First-principles data

Ga2Pd9Ta [I4/mmm], ordering with I4/mmm symmetry, 56% of pairs unlike | HSE (remark: doubtful: it includes the strain energy of another functional's geometry) | E − E(P4/mmm ordering) 5.411 meV atom⁻¹
copper(II) aluminate spinel, -1% strain applied along the [001] axis | MVS | DOS near EF (about ±0.4 eV) 0.412 states/eV per atom | degree of spin polarisation around EF -99.58 % | maximum local spin moment 0.672 μ_B
Cd2Ge2STe3 [P4/mmm] | vdW-DF2 | average volume per atom 30.1 Å³ per atom
K3AlF6 (tripotassium hexafluoroaluminate) [Fm-3m], +2% equibiaxial strain in (001), other strain components zero | r²SCAN | strain energy 3.418 meV atom⁻¹ | average in-plane stress (tensile positive) 2.191 GPa
alpha-PbO2-type tin(IV) oxide, (100) in-plane biaxial strain of -3% | DSH | calculated band gap Eg 4.25 eV; vs measured: SnO2 (Pbcn): band gap 3.74 eV (film, optical transmission)
Cd2Pb2S5Sn [I4mm], (110) in-plane biaxial strain of -0.5% | r²SCAN | strain energy 0.575 meV atom⁻¹ | average in-plane stress (tensile positive) -0.614 GPa
BMg2Pt4 [Cmmm], external pressure of 9 GPa | r²SCAN | a 4.115 angstrom | b 11.71 angstrom | c-axis length 4.138 angstrom | volumetric mass density 13.99 g cm⁻³ | mean nearest-neighbor separation 2.268 angstrom | shortest bond length from B to its first coordination sphere 2.057 angstrom
Li9NO3 [Pm-3m] | HSEsol | energy at which optical absorption first reaches 10 per micrometre 5.101 eV | reflectivity at 589 nm 7.666 % | real part of the complex refractive index at 589 nm 1.766 | 589 nm extinction coefficient 0.000 | real part of the complex refractive index at 193 nm 2.025 | 193 nm extinction coefficient 0.408